Calculated properties

PBE+D3(BJ) gives I4 S1 Sb4 Se3 (space group Pm, No. 6) (ε = +2% along [100], all other strain components zero) a directionally averaged hole effective mass (harmonic mean) of 1.061 mₑ, an E(ε) − E(0) of 1.110 meV atom⁻¹ and a tension-positive uniaxial stress of 0.608 GPa.

PBEsol gives Hf1 Si2 Ti1 (space group Cmmm, No. 65) (at 5 gigapascals) a DOS within ~0.2 eV of E<sub>F</sub> of 0.453 states/eV per atom.

PBE gives Ag6 Tl1 Zn1 (space group P4/mmm, No. 123) a crystal density of 10.28 g/cm³, a mean nearest-neighbour (NN) spacing of 2.894 angstrom, a unit cell dimension a of 4.204 angstrom, a c-axis lattice parameter of 8.381 angstrom and a mean Tl-site bond distance (CN = 12) of 3.038 angstrom.

LDA gives Ge1 Sn1 Te2 (space group Pmn2<sub>1</sub>, No. 31) a calculated band gap of 0.00 eV.

GLLB-SC gives Cd4 S3 Se1 (space group P3m1, No. 156) ((0001) plane strained biaxially by -0.5%) an electron effective mass of 0.15 mₑ.

PBE+U predicts that Gd3 Ir1 Ni1 (space group C2/m, No. 12) has a volume of 23.9 A^3/atom.

SevenNet-l3i5 (machine-learned potential) gives Cu1 O3 Zn2 (space group C2, No. 5) a volume of 12.2 A^3/atom.

PET-MAD-S 1.6 (machine-learned potential) predicts that C1 Ge1 S1 Zn1 (space group Pmm2, No. 25) has a lowest optical phonon frequency at Γ (imaginary shown as negative) of 132.2 cm⁻¹.

r²SCAN gives Cu6Sn5 (space group C2/c) (-3% biaxial strain in the (001) plane) a volume of 17.2 A^3/atom. Experiment gives unstrained Cu6Sn5 (C2/c) a volume of 17.78 Å³/atom (diffraction).

PBEsol gives Nb1 Si8 W3 (space group C2/m, No. 12) a mean Nb-site bond distance (CN = 10) of 2.638 angstrom.

r²SCAN predicts that NaBiTi2O6 (space group R3) (-0.8% uniaxial strain along [0001]) (remark: without LO-TO splitting) has a highest-frequency Γ mode without LO–TO splitting of 818 cm⁻¹.

SCAN predicts that Cd1 Li2 Si1 (space group P-6m2, No. 187) has a DOS within ~0.2 eV of E<sub>F</sub> of 0.450 states/eV per atom and a Fermi velocity averaged over the Fermi surface of 8.324 10⁵ m/s.

PBEsol gives Hf1 O4 Si1 (space group P-3m1, No. 164) (lattice fixed to that of GeSiO<sub>4</sub>) a calculated band gap of 3.81 eV. Experimentally, unstrained Hf1 O4 Si1 (amorphous) has a band gap of 6.0 eV.

PBE+D3(BJ) predicts that Hg1 S2 Zn1 (space group P3m1, No. 156) has a lowest optical phonon frequency at Γ (imaginary shown as negative) of 35.95 cm⁻¹.

PBEsol predicts that Al1 Ga1 N2 (space group Pm, No. 6) has a calculated minimum direct energy gap of 2.926 eV.

r²SCAN predicts that LaTiTaNbO8 (space group P2) has a calculated band gap of 0.38 eV.